formula, symmetry, case, theory, remark, calculated band gap [eV], experiment
TiRh5Zn2, I4/mmm, "(100) surface, 3.9 Å film", HSE, -, 0.00, -
monoclinic SbGaSe2Te, Pm, "two-dimensional (2D) nanosheet, 2 layers", LDA, doubtful: the smearing may have much effect on the result, 0.42, -
trigonal SnPbK2As2, P3m1, "(11-20) slab, 6.3 Å film", BLYP, -, 0.56, -
monoclinic silver chromium thiophosphate, P2/c, -, r2SCAN+rVV10, not the ground state, 1.23, "optical gap = 1.32 eV (300 K, absorption onset from transmission and reflection)"